Experimentally, unstrained MnPd (P4/mmm) has a band gap of 0 eV (metallic, no gap). At the hybrid DFT (HSE06) level, B2 MnPd (Pm-3m) ((001)-plane biaxial strain: -1.2%) (remark: not the ground state) shows a theoretical band-gap energy of 0.00 eV.

According to revTPSS, CuCdAlSe3 (Cm) (at the lattice parameters of CuCdAlS3) has a theoretical band-gap energy of 0.95 eV.

According to DFT (PBEsol), TaMnCoRh (I-4m2) has a theoretical band-gap energy of 0.00 eV.

According to HISS, Co4IrNiAl6 (P4mm) has a theoretical band-gap energy of 0.00 eV.

At the BEEF-vdW level, Sc5Fe4Pd (P4/mmm) shows a theoretical band-gap energy of 0.00 eV.

At the HISS level, Pb4MnSe2Te3 (I4mm) (remark: not the ground state) shows a theoretical band-gap energy of 0.95 eV.

At the hybrid DFT (HSE06) level, TiSiC2 (R3m) shows a theoretical band-gap energy of 2.10 eV.

In experiments on SiSe2 (phase not stated), the band gap is 2.4 eV. According to HSEsol, SiSe2 (I4/mcm) has a theoretical band-gap energy of 2.83 eV.

Experimentally, GeBi2Te4 (R-3m) has a band gap of 0.2 eV. According to DFT-LDA, GeBi2Te4 (R-3m) has a theoretical band-gap energy of 0.61 eV.

At the DFT (PBEsol) level, SrMn3O4 (P4/mmm) shows a theoretical band-gap energy of 0.00 eV.

Experiment gives CdTiO3 (Pnma) a band gap of 2.8 eV (powder, diffuse reflectance). At the evGW@r2SCAN level, CdTiO3 (Pnma) shows a theoretical band-gap energy of 4.03 eV.

At the vdW-DF-cx level, La3Au3Sb2AsH3 (R3) shows a theoretical band-gap energy of 0.35 eV.

At the r2SCAN+D3(BJ) level, Na2PdBr6 (R-3) shows a theoretical band-gap energy of 1.14 eV.

According to hybrid DFT (HSE06), Co2Ni2Cu3 (Imm2) ([001] axis strained by -1.5%, remaining dimensions unchanged) has a theoretical band-gap energy of 0.00 eV.

According to r2SCAN+rVV10, Sc6SnTe4S (C2/m) (at the lattice parameters of Sc6GeTe4S) has a theoretical band-gap energy of 0.00 eV.

At the DFT (PBEsol) level, WRh2Al (P4/mmm) ((100)-plane biaxial strain: -2%) shows a theoretical band-gap energy of 0.00 eV.

According to hybrid DFT (HSE06), La3Rh2CdGa2 (Amm2) has a theoretical band-gap energy of 0.00 eV.

In experiments on HfO2 (P21/c), the band gap is 6.0 eV (monoclinic, approximate). At the mBJ level, monoclinic HfO2 shows a theoretical band-gap energy of 5.69 eV.

Measurements on Ga2Te5 (I4/m) find a smallest direct gap of 1.36 eV (film, optical absorption corrected for scattering). According to r2SCANh, Ga2Te5 (Cmc2_1) ([100] axis strained by +1.6%, remaining dimensions unchanged) has a theoretical band-gap energy of 1.31 eV.

According to MS0, Li2ZnSn (F-43m) has a theoretical band-gap energy of 0.00 eV.

In experiments on TaSi2 (P6222), the band gap is 0 eV (a metal, no gap). According to rev-vdW-DF2, TaSi2 (Cmcm) has a theoretical band-gap energy of 0.00 eV.

At the r2SCAN+rVV10 level, GeSiC (P-3m1) shows a theoretical band-gap energy of 0.00 eV.

According to vdW-DF-cx, Nb4Ru5Al (P4/mmm) (on the lattice of Mo4Ru5Al) has a theoretical band-gap energy of 0.00 eV.

At the DFT-LDA level, LiIn2GaI4 (P2/m) shows a theoretical band-gap energy of 0.84 eV.

According to r2SCAN-L, Al5Zn (Pmma) has a theoretical band-gap energy of 0.00 eV.

At the hybrid DFT (HSE06) level, Fr2Ni2Br3Cl3 (R-3m) (on the lattice of Fr2Pd2Br3Cl3) shows a theoretical band-gap energy of 2.03 eV.

At the rev-vdW-DF2 level, HfTiMo2Si8 (P2) shows a theoretical band-gap energy of 0.00 eV.

According to hybrid DFT (HSE06), Ni2W2Si3Ge (P4mm) (shear strain of +3% between the [100] and [001] directions) has a theoretical band-gap energy of 0.00 eV.

According to hybrid DFT (HSE06), BaSr2Sc4O9 (R-3m) has a theoretical band-gap energy of 4.13 eV.

In the lab, CuBS2 (I-42d) shows a band gap of 3.61 eV (powder, UV-Vis diffuse reflectance). According to vdW-DF-cx, CuBS2 (I-42d) has a theoretical band-gap energy of 1.73 eV.

At the N12 level, Bi3As5Te6 (Pm) ((001)-plane biaxial strain: -2%) shows a theoretical band-gap energy of 0.00 eV.

At the WC level, GaAl4PAs4 (R3m) (shear strain of +1.12% between the [1-100] and [11-20] directions) shows a theoretical band-gap energy of 1.17 eV.